Computed values

formula; space group; case; theory; remark; result; measured
Fe5Ir3; Im-3m; transition: Curie; PBE force theorem; -; Curie-Weiss temperature by the force theorem 763 K; -
Tl4CaO3; R3m; -; HSE06 hybrid DFT; -; calculated band gap 1.44 eV; -
RbAuBr3; I4/mmm; -; HSE06 hybrid DFT; -; calculated band gap 0.83 eV; -
MoIn3Br5; C2/m, no. 12; -; r²SCAN+U; -; "density 4.35 g/cm³; energy above competing phases 110 meV/atom"; -
YTeI; Pmmn, no. 59; -; HSE06 hybrid DFT; -; calculated band gap 1.96 eV; -
Bi4OSe2; R-3m, no. 166; -; r²SCAN+rVV10; -; formation energy -0.38 eV/atom; -
Ni4RbAs2; R-3m, no. 166; -; r2SCAN meta-GGA; -; magnetic moment 0.00 μB/atom; -
FeSb2O6; Immm, no. 71; -; r²SCAN+U; the magnetic order is undecided; magnetic moment 0.00 μB/atom; -
Cs3RbPb4; Cmcm; -; r2SCAN meta-GGA; -; volume 51.4 Å³/atom; -
NaCu2F6; Imma; -; r2SCAN meta-GGA; -; volume 14.3 Å³/atom; -
CdAl3P3Se; P3m1; -; r²SCAN+rVV10; -; formation energy -0.69 eV/atom; -
Mn5Ni4O14; P-1, no. 2; -; r²SCAN+U; -; volume 9.7 Å³/atom; -
Au4Tl2S3; Pmmn, no. 59; -; HSE06 hybrid DFT; -; volume 25.7 Å³/atom; volume 23.30 Å³/atom (diffraction)
Cs2TlNbTe4; I-42d; -; r²SCAN+rVV10; -; "density 4.87 g/cm³; energy above competing phases 71 meV/atom; cohesive energy 3.36 eV/atom"; -
NaCr3O8; C2/m; -; r2SCAN meta-GGA; -; formation energy -2.02 eV/atom; -
Cd6BaLi3; P6/mmm, no. 191; -; r2SCAN meta-GGA; -; volume 23.4 Å³/atom; -
Cu2Sr3O5; Immm, no. 71; -; r2SCAN meta-GGA; -; volume 13.9 Å³/atom; -
iron sesquioxide; Cc, no. 9; -; DFT (PBE); -; "density 3.52 g/cm³; energy above competing phases 29 meV/atom; cohesive energy 5.09 eV/atom"; "Fe2O3 (R-3c): cohesive energy 5.04 eV per atom (heats of formation); Fe2O3 (hexagonal, R-3c): density 5.25 g/cm³ (298 K)"
K2WNCl5; I4mm; -; r²SCAN+U+rVV10; -; calculated band gap 1.99 eV; -
VP2O7; P21/c, no. 14; -; r²SCAN+U; -; formation energy -2.43 eV/atom; -
ThBi3O4F5; P21/m, no. 11; -; r2SCAN meta-GGA; -; energy above competing phases 26 meV/atom; -
MnLi2N2; Ibam, no. 72; -; r2SCAN meta-GGA; -; formation energy -0.64 eV/atom; -
CrAsTe3; R3m, no. 160; -; r²SCAN+rVV10; -; volume 26.5 Å³/atom; -
Co3Na2S6; P-31m, no. 162; -; DFT (PBE); -; calculated band gap 0.00 eV; -
Ru4KO8; I4/m, no. 87; -; PBEsol+DMFT at 600 K, paramagnetic; -; "mass enhancement by DMFT 1.8; electronic heat capacity coefficient γ by DMFT, per formula unit 40.6 mJ/(mol K²); largest instantaneous local moment along one axis by DMFT 1.65 μB; paramagnet's largest lasting local moment along one axis by DMFT 0.7 μB; paramagnet's gap by DMFT 0.0 eV"; -
NaLiV2O6; C2; -; r2SCAN meta-GGA; -; volume 12.9 Å³/atom; NaLiV2O6 (C2/c): volume 13.27 Å³/atom (diffraction)
ScMgCsF6; Imma, no. 74; -; r2SCAN meta-GGA; -; "density 3.57 g/cm³; energy above competing phases -19 meV/atom; cohesive energy 5.19 eV/atom"; -
V3Fe5O12; R3, no. 146; -; r²SCAN+U; -; formation energy -2.01 eV/atom; -
KF2; I4/mcm, no. 140; -; PBE0; -; "calculated least direct gap 5.30 eV; density 2.49 g/cm³; energy above competing phases 47 meV/atom"; -
FeNiLi2O4; P2/m, no. 10; -; HSE06 hybrid DFT; -; volume 8.7 Å³/atom; -
rock-salt strontium monoselenide; -; -; G₀W₀@r²SCAN; -; calculated excess of the least direct gap over the band gap by G0W0, before the exciton 0.60 eV; -
BePd3Ti3Si2; P-62m, no. 189; -; r2SCAN meta-GGA; -; "shear modulus 92 GPa; Young's modulus 234 GPa"; -